K2FeGeTe4 in I-42m, -1% uniaxial strain along [001] by DFT-PBEsol → maximum local spin moment 3.233 μB, ΔE vs. the undeformed cell 0.519 meV/atom, longitudinal stress in uniaxial tension (+) or compression (−) -0.514 GPa
PtPdNa$_{2}$P$_{2}$S$_{8}$ in No. 69 by DFT-r2SCAN → conduction-band effective mass 0.54 m_0
AlB2-type TiB2 in P6/mmm by N12 (remark: doubtful) → c-axis Drude plasma frequency 3.280 eV
NaBaLaWO6 in F-43m by DFT-r2SCAN → theoretical lowest direct band-gap energy E$_{dir}$ 2.984 eV
Al$_{3}$MnTiZrHf in No. 156 by DFT-r2SCAN (remark: doubtful) → density of states within about 0.4 eV of the Fermi energy 0.538 states/eV per atom, electron spin polarization in an energy window around E$_{F}$ 27.98 %, frequency of the highest optical mode at Γ in the computed cell 468.6 1/cm, maximum local spin moment 3.451 μB, excess enthalpy over a mechanical mixture of P6mm Hf$_{2}$TiMnAl$_{3}$ and P6mm Zr$_{2}$TiMnAl$_{3}$ 0.647 meV/atom
2H-tungsten diselenide by MACE-MPA-0+D3(BJ) (machine-learned potential) → volume 21 Å3/atom; vs lab value: volume 20.26 Å³/atom (diffraction)
WTiNaKN$_{4}$ in No. 82 by MACE-MPA-0 (machine-learned potential) → elastic stiffness constant C$_{44}$ 23.02 GPa, frequency of the highest optical mode at Γ in the computed cell 970.0 1/cm, excess enthalpy over a mechanical mixture of I$\bar{4}$ K$_{2}$TiWN$_{4}$ and I$\bar{4}$ Na$_{2}$TiWN$_{4}$ 21.62 meV/atom, Poisson's ratio (Voigt–Reuss–Hill average) 0.275, longitudinal sound velocity v$_{l}$ (polycrystalline) 4.044 km s⁻¹, shear sound speed (polycrystalline) 2.254 km s⁻¹
PtIr$_{5}$ in No. 65 by vdW-DF2 → volume 16 Å3/atom
wurtzite beryllium sulfide, under biaxial strain of +1.5% in the (11$\bar{2}$0) plane, other dimensions fixed by DFT-PBEsol → frequency of the lowest Γ-point optical mode (negative values denote imaginary frequencies) 158.0 1/cm
MoSnTe$_{4}$ in No. 8 by rVV10 → frequency of the lowest Γ-point optical mode (negative values denote imaginary frequencies) 45.89 1/cm
TiS in P-6m2 by DFT-HSE06 → theoretical E$_{g}$ 0.0 eV
Pb$_{3}$Ti$_{4}$Y$_{4}$Ge in No. 107 by DFT-PBEsol → density 7.445 g/cm3, mean NN distance 2.894 Å, a 5.938 Å, unit cell dimension c 15.71 Å, average distance from the Pb site to its 9 nearest neighbors 3.013 Å
WH in P63/mmc, -3% biaxial strain in the (0001) plane by TASK → density of states within about 0.2 eV of the Fermi energy 0.338 states/eV per atom, average electron speed at the Fermi level 5.316 10⁵ m/s
Zn$_{2}$K$_{3}$F$_{7}$ in No. 139, under biaxial strain of +2.4% in the (100) plane, other dimensions fixed by DFT-r2SCAN → frequency of the lowest Γ-point optical mode (negative values denote imaginary frequencies) 64.13 1/cm, average high-frequency dielectric constant 2.135, isotropically averaged refractive index n(λ → ∞) 1.461
Co$_{4}$NiTa in No. 216 by optB86b-vdW → density of states within about 0.2 eV of the Fermi energy 1.771 states/eV per atom, electron spin polarization in an energy window around E$_{F}$ -65.83 %, maximum local spin moment 0.938 μB
ordered Rh$_{2}$Ga$_{0.5}$Al$_{0.5}$Sn in No. 47 by DFT-r2SCAN (remark: without LO-TO splitting) → highest optical phonon frequency at Γ 277 1/cm
Sr2NiCuSb2 in P-6m2 by HISS+SOC → frequency of the lowest Γ-point optical mode (negative values denote imaginary frequencies) 62.39 1/cm
Y$_{2}$BaSe$_{3}$ in No. 164, same cell size and shape as BaLa$_{2}$Se$_{3}$ by DFT-PBEsol → density of states within about 0.2 eV of the Fermi energy 0.483 states/eV per atom
In$_{3}$Hg$_{2}$Li$_{3}$Te$_{8}$ in No. 81 by DFT-PBEsol (remark: doubtful) → average high-frequency dielectric constant 8.890, isotropically averaged refractive index n(λ → ∞) 2.982
Ga$_{4}$Re$_{3}$MnSi$_{4}$ in No. 107, +3% [110] uniaxial strain, lateral dimensions fixed by DFT-r2SCAN → ΔE vs. the undeformed cell 13.60 meV/atom, longitudinal stress in uniaxial tension (+) or compression (−) 10.59 GPa
RbTaO$_{3}$ (rubidium tantalate) in No. 221 by DFT-PBEsol → theoretical lowest direct band-gap energy E$_{dir}$ 2.515 eV
ordered AlP$_{0.5}$Sb$_{0.5}$ in No. 160, at 4 gigapascals by DFT-HSE06 → theoretical E$_{g}$ 0.7 eV
HfNbRuZn in I4/mmm, +3.38% shear strain between [001] and [110] by MACE-MPA-0 (machine-learned potential) (remark: doubtful: it relaxed to a cell whose proportions differ from the given one's by over 8%) → frequency of the lowest Γ-point optical mode (negative values denote imaginary frequencies) 70.95 1/cm
ZnTiZr in No. 129 by DFT-r2SCAN → formation energy -0.2 eV per atom
InAl4N5 in R-3m by DFT-PBEsol → formation energy -1.0 eV per atom
CdHgSe2 in Cm by PET-MAD-S 1.6 (machine-learned potential) → formation energy -0.5 eV per atom
ordered Mg$_{0.5}$Zn$_{0.5}$S$_{0.75}$Te$_{0.25}$ in No. 38, at 4 gigapascals by DFT-HSE06 → a 3.943 Å, lattice constant b 7.995 Å, unit cell dimension c 11.26 Å, density 3.772 g/cm3, mean NN distance 2.388 Å, minimum first-shell distance around S 2.341 Å
Sc2ZrGa in Pmm2 by DFT-PBEsol → frequency of the lowest Γ-point optical mode (negative values denote imaginary frequencies) 101.2 1/cm
InTl$_{2}$ScCl$_{6}$ in No. 146 by DFT-HSE06 → theoretical lowest direct band-gap energy E$_{dir}$ 4.054 eV
ordered Cd$_{0.25}$Zn$_{0.75}$O in No. 160, (11$\bar{2}$0) biaxial strain, ε = -1.6% by DFT-r2SCAN → frequency of the lowest Γ-point optical mode (negative values denote imaginary frequencies) 35.96 1/cm
CoCu$_{2}$Ru$_{2}$ in No. 71, same cell size and shape as Ru$_{2}$Rh$_{2}$Co by PBEsol+DMFT → maximum long-time d-shell magnetic moment in the paramagnetic phase 0.715 μB, largest instantaneous d-shell magnetic moment 1.636 μB, effective mass enhancement 1.656
NaNCO in R3m, at 7.5 GPa by r2SCAN+rVV10 → conduction-band effective mass 0.59 m_0